Computed values

r²SCAN gives CdZnSi2As4 (space group I-4) a volume per atom of 22.7 A^3/atom.

r²SCAN+rVV10 predicts that the Cs-Ni-In compound CsNi₃In₅ (space group P6/mmm) has a volume per atom of 25.4 A^3/atom.

r²SCAN predicts that the tantalum vanadium tungsten sulfide Ta₇V₁₂WS₃₈ (space group P3) has a volume per atom of 19.4 A^3/atom.

r²SCAN predicts that Hf9Ta7N24 (space group R-3) has a volume per atom of 12.2 A^3/atom.

r²SCAN+rVV10 predicts that the magnesium tin telluride Mg₂₂SnTe₂₄ (space group Amm2) has a volume per atom of 33.7 A^3/atom.

r²SCAN gives Ba9As2Se6 (space group Pnnm) a volume per atom of 38.1 A^3/atom.

r²SCAN gives GaAl7Sb8 (space group P3m1) a volume per atom of 29.4 A^3/atom.

r²SCAN gives Lu₄Ni₃Si₃I (space group P6₃/mmc) a volume per atom of 19.4 A^3/atom.

r²SCAN+U+rVV10 gives the chromium ruthenium chloride CrRuCl₆ (space group R3) a volume per atom of 22.1 A^3/atom.

r²SCAN+rVV10 predicts that CdSe₂O₅ (space group Pbcn) has a volume per atom of 15.3 A^3/atom. Measurements on CdSe2O5 (C2/c) find a volume of 14.89 Å³/atom (298 K, diffraction).

r²SCAN gives Li₂₀Al₄H₇F₂₅ (space group R3) a volume per atom of 9.4 A^3/atom.

PBEsol predicts that TlSnNb2S4 (space group P-3m1) has a volume per atom of 20.1 A^3/atom.

r²SCAN gives Pd₂SeBr₂ (space group I4̄m2) a volume per atom of 25.5 A^3/atom.

r²SCAN predicts that the strontium palladium silicide Sr₂Pd₆Si (space group Fm3̄m) has a volume per atom of 18.5 A^3/atom.

r²SCAN predicts that Al6As6O23 (space group Pm) (no spin) has a volume per atom of 9.3 A^3/atom.

r²SCAN predicts that copper(I) sulfide (Cu₂S) (space group P3₁21) (no spin) has a volume per atom of 14.4 A^3/atom. As measured, Cu2S (P43212) has a volume of 15.02 Å³/atom (diffraction).